Computed values

* chalcopyrite CdSnAs2 in I-42d: PBE bulk modulus 47 GPa
* Pt in Fm-3m: PBEsol bulk modulus 288 GPa [lab value: bulk modulus 278.3 GPa (300 K)]
* phenacite (Be2SiO4): r2SCAN bulk modulus 191 GPa [lab value: bulk modulus 201 GPa (phenakite, high-pressure diffraction)]
* siderite (FeCO3): r2SCAN, under hydrostatic pressure bulk modulus 119 GPa [lab value: bulk modulus 117 GPa]
* V2GeC in P63/mmc: OFR2 bulk modulus 198 GPa [lab value: bulk modulus 165 GPa (MAX phase)]
* Li2GeO3 in Cmc21: vdW-DF2 bulk modulus 69 GPa
* In2HgTe4 in I-42m: SCAN bulk modulus 28 GPa [lab value: bulk modulus 29.9 GPa (defect stannite, single crystal, 77 K or room temperature, ultrasonic pulse superposition)]
* TiBaSi3O9 in P-6c2: PBEsol bulk modulus 116 GPa [lab value: bulk modulus 117.9 GPa (benitoite, low-pressure hexagonal, single crystal, single-crystal X-ray diffraction compression)]